Simulation summary

Compound; Symmetry; System; experiment; Functional; Remark; Result
RbFeTe2; C2/c; -; -; GGA-PBE; -; V/N 36 A^3/atom
YBiAl2O6; I-42m; -; -; PBEsol0; -; computed band gap 4.4 eV
rhombohedral BaTiO3; #160; -0.8% biaxial strain in the (0001) plane; unstrained BaTiO3 (R3m): volume 12.84 Å³/atom (diffraction); DFT-LDA; -; V/N 12 A^3/atom
orthorhombic Ta2Nb3C2N3; #38; -1% biaxial strain in the (001) plane; -; PET-MAD-S 1.6 (machine-learned potential); -; "elastic strain energy 4.297 meV per atom; average in-plane normal stress (+ tensile, − compressive) -6.459 GPa"
orthorhombic Ni3AgMg4; #65; -; -; GGA-PBE; -; V/N 15 A^3/atom
CdTe; P6422; -; CdTe (F-43m): volume 34.01 Å³/atom (diffraction); Stillinger-Weber (force field); -; V/N 32 A^3/atom
InSc2BN4; Cm; -0.75% biaxial strain in the (010) plane; -; RPBE; doubtful: this method may have relaxed the cell to another structure than the given one; "directionally averaged hole effective mass (harmonic mean) 1.164 m_e; elastic strain energy 0.501 meV per atom; average in-plane normal stress (+ tensile, − compressive) -0.577 GPa"
monoclinic PdNi3Si4; #6; +0.5% uniaxial strain along [100]; -; GGA-PBE; -; "lattice parameter along the a axis 5.338 Å; lattice parameter b 3.357 Å; unit-cell parameter c 5.797 Å; theoretical density 6.311 g/cm3; mean NN distance 2.323 Å; min. Ni–1NN distance 2.261 Å"